monoclinic ordered Sn0.5Ge0.5SSe in No. 6, 2D sheet, 2-layer by r2SCAN+rVV10 (remark: doubtful) -> electron affinity 5.53 eV
trigonal ordered Hf0.5Zr0.5SnS4 in No. 156, neutral Sn vacancy defect (VSn) (site 2 of 2), simulation box of 36 atoms by PBE+D3(BJ) -> calculated gap between filled and empty levels 0.000 eV
monoclinic ordered RuGe0.5Si0.5 in No. 4 by DFT-PBE -> formation energy -0.43 eV per atom
hexagonal KMo2AgC2 in No. 187, neutral Mo vacancy defect (VMo), simulation box of 24 atoms by revPBE -> density of states within about 0.4 eV of the Fermi level 0.586 states/eV per atom
rhombohedral ordered PbS0.5Se0.25Te0.25 in No. 160, neutral Pb vacancy defect (VPb) (next to 6 S), pure-element reservoirs, 32-atom supercell by DFT-PBE -> formation energy 2.23 eV
cubic Li3Zn in No. 225, As-for-Zn substitution (AsZn), substitution level 1/8 by DFT-r2SCAN -> substitution energy -2.51 eV
(110)-oriented zincblende gallium(III) phosphide surface in No. 216, film 15.4 angstroms in thickness by MS2 -> ionization potential 5.57 eV [experiment: ionisation energy 6.01 eV ((110) face)]
monoclinic LaYTa2O8 in No. 5 by MACE-MPA-0 (machine-learned potential) -> volume 13.3 Å³ per atom